First-principles data

Crystal & Symmetry & System & Functional & Remark & Result & experiment \\
\hline
BaSrCuO3 & Pmmn & - & SevenNet-l3i5 (machine-learned potential) & without LO-TO splitting & highest Γ-point phonon frequency 535 cm-1 & - \\
MoSTe & R3m & - & PBE+D3(BJ) & - & lattice parameter a 3.320 angstrom; cell parameter along the c axis 18.90 angstrom; calculated density 7.059 g cm⁻³; average nearest-neighbour interatomic distance 2.513 angstrom; mean interlayer distance 6.299 angstrom & - \\
niobium(IV) carbide (NbC) & P6_3/mmc & (0001) face, 4.4 Å film & DFT (PBE) & - & calculated bandgap energy 0.00 eV & bulk NbC (phase not stated): band gap = 0 eV (a metal, no gap) \\
BaSrCa4F12 & C2/m & - & PET-MAD-S 1.6+D3(BJ) (machine-learned potential) & - & cell volume per atom 14.8 Å³/atom & - \\
Sr2AuC & Cmcm & (001) surface, 10.0 Å film & DFT (PBE) & - & calculated bandgap energy 0.00 eV & - \\
zinc blende aluminium antimonide(110) & - & 4.4 Å film & DFT-LDA & - & VBM depth below vacuum 5.33 eV & ionisation energy = 5.22 eV ((110) face) \\
Tl2ZnI2Cl2 & P2_1 & - & PET-OMAD-S (machine-learned potential) & - & transverse elastic wave velocity in the polycrystal 0.887 km s⁻¹; Debye temperature from elastic constants 92.51 K & - \\
MgSn2O3(010) & P2_1/m & 4.0 Å film & DFT (PBE) & - & surface energy σ 0.25 J/m^2 & - \\
NaSn5 & P-42_1m & - & DFT (PBEsol) & doubtful & N(E) within ~0.4 eV of EF 0.246 states/eV per atom & - \\
TiGeO4(010) & Cmmm & 9.6 Å film & hybrid DFT (HSE06) & - & calculated lowest direct bandgap 2.305 eV & - \\
chalcopyrite-type zinc germanium diphosphide(110) & - & 3.9 Å film & DFT (PBE) & - & E_vac − E_CBM 4.38 eV & ZnGeP2 (I-42d): electron affinity = 3.5 eV \\
Be5O4S & R3m & neutral Be vacancy (V_Be) (site 4 of 5), 40-atom cell & DFT-LDA & doubtful & net spin magnetisation per cell 0.489 μB; maximum atom-resolved spin moment 0.104 μB & - \\
PtNiTe2(11-20) & R3m & 5.8 Å film & DFT (PBEsol) & - & average nearest-neighbour interatomic distance 2.501 angstrom; film thickness measured between the outermost atomic centers 4.262 angstrom; closest atom–atom distance 2.420 angstrom & - \\
Tl2WCl6(111) & Fm-3m & 17.4 Å film & r²SCAN+SOC & - & vacuum work function 4.64 eV & - \\
W2Mo & Fmmm & (001) surface, 20.2 Å film & PW91+SOC & - & N(E) within ~0.2 eV of EF 0.623 states/eV per atom & - \\
α-zirconium monosilicide(010) & - & 9.5 Å film & DFT (PBEsol) & doubtful: it includes the strain energy of another functional's geometry & surface energy σ 2.02 J/m^2 & - \\
Ru2GeSi & P4/mmm & - & DFT (PBEsol) & - & lowest optical phonon frequency at Γ (imaginary shown as negative) 119.4 cm-1 & - \\
alpha-germanium(II) telluride(11-20) & - & 16.6 Å film & DFT (PBEsol) & - & surface energy σ 0.35 J/m^2 & - \\
ScV4N5 & P4/mmm & (101) surface, 8.5 Å film & DFT (PBEsol) & doubtful: the cells may differ in a second way, such as a distortion that only some of them made, so their differences needn't come from the stated change & N(E) within ~0.2 eV of EF 0.628 states/eV per atom & - \\
scandium orthoaluminate (ScAlO3) & R3c & - & DFT-LDA & - & lattice parameter a 5.031 angstrom; cell parameter along the c axis 13.00 angstrom & - \\
Cs2LiGaH5F & Cm & - & DFT (PBE) & doubtful: the cell and its end members may not have kept one structure & ΔH_mix relative to Cs2LiGaF6 (P-3m1) and Cs2LiGaH6 (P-3m1) -36.22 meV per atom & - \\
3R-molybdenum(IV) sulfide & R3m & freestanding sheet, 3 layers & PBE+D3(BJ) & doubtful & VBM depth below vacuum 5.16 eV & MoS2 (2H monolayer, P63/mmc): ionisation energy = 6.02 eV (monolayer, UPS) \\
HfSn2Se6 & C2/m & freestanding sheet, 1 layer & optB88-vdW & - & VBM depth below vacuum 6.23 eV & - \\
quartz (silicon(IV) oxide) & P3_221 & - & DFT (PBEsol) & - & lattice parameter a 4.958 angstrom; cell parameter along the c axis 5.453 angstrom; calculated density 2.578 g cm⁻³; average nearest-neighbour interatomic distance 1.621 angstrom; avg. distance from Si to its 4 NNs 1.623 angstrom & a = 4.91, c = 5.4 Å (low quartz (trigonal), low-temperature form, called beta in source), density = 2.65 g/cm³ (α-quartz (low quartz)) \\